First-principles data

According to r2SCAN, Ag2InGaTe4 (I-4) (at 8 GPa) has a volume of 28.4 Å³ per atom.
At the r2SCAN+D3(BJ) level, Zn2SeS (P-4m2) (superlattice period 3 + 3) shows a volume of 20.8 Å³ per atom.
According to vdW-DF2, AlInCuLiTe3S (P1) has a volume of 30.1 Å³ per atom.
At the PET-OMat-S (machine-learned potential) level, Pd2NiTi (P4/mmm) (at 3 GPa) shows a volume of 13.8 Å³ per atom.
At the CHGNet 0.3.0+D3(BJ) (machine-learned potential) level, GaY3O6 (Cmc2_1) (at 12 GPa) shows a volume of 12.4 Å³ per atom.
At the PET-OMAD-S (machine-learned potential) level, LiCsSe (P-6m2) shows a volume of 29.7 Å³ per atom.
At the HSE06 level, In3MgO (Pm-3m) shows a volume of 22.5 Å³ per atom.
At the HISS+SOC level, Sn2RuIrCa (I-4m2) shows a volume of 21.5 Å³ per atom.
According to PBEsol, Zn2LiNaCs2O4 (Cm) has a volume of 16.1 Å³ per atom.
According to HSE06, Cr3NbC4 (Pm-3m) has a volume of 9.7 Å³ per atom.
According to r2SCAN, BiAgSTe (R3m) has a volume of 25.8 Å³ per atom.
At the r2SCAN level, CaMg5As4 (P-3m1) (-3% biaxial strain in the (10-10) plane) shows a volume of 21.4 Å³ per atom.
According to r2SCAN, CaSr2GeO (P4/mmm) has a volume of 24.1 Å³ per atom.
According to rVV10, ZrBaO3 (I4/mcm) (-1.5% biaxial strain parallel to (001)) has a volume of 14.9 Å³ per atom. As measured, unstrained ZrBaO3 (Pm-3m) has a volume of 14.73 Å³/atom (diffraction).
At the r2SCAN level, ThCr2Si2-type Co2SrSi2 shows a volume of 16.6 Å³ per atom.
At the LDA level, Ru2Ge (Immm) shows a volume of 14.0 Å³ per atom.
According to PBEsol, Zn2Hg4S3Se3 (P3m1) (-2.25% biaxial strain parallel to (0001)) has a volume of 24.2 Å³ per atom.
At the PET-OMAD-S (machine-learned potential) level, P2Se3 (P21/m) shows a volume of 21.3 Å³ per atom.
At the SG4 level, Sn2La (P-3m1) shows a volume of 28.8 Å³ per atom.
At the rVV10 level, ZrS2Br2 (C2/m) (+1% biaxial strain parallel to (001)) shows a volume of 27.0 Å³ per atom.
According to r2SCAN, rock-salt AlN has a volume of 8.2 Å³ per atom. Experimentally, AlN (P63mc) has a volume of 10.43 Å³/atom (diffraction).
According to PET-OMAD-S (machine-learned potential), A15 IrV3 (+3.6% biaxial strain parallel to (111)) has a volume of 13.7 Å³ per atom. Experiment gives unstrained IrV3 (Pm-3n) a volume of 13.70 Å³/atom (diffraction).
At the EAM (force field) level, Ta4Mo (C2/m) shows a volume of 17.5 Å³ per atom.
At the rigid-ion Morse (force field) level, B1 BaO (-0.5% biaxial strain parallel to (001)) shows a volume of 20.6 Å³ per atom.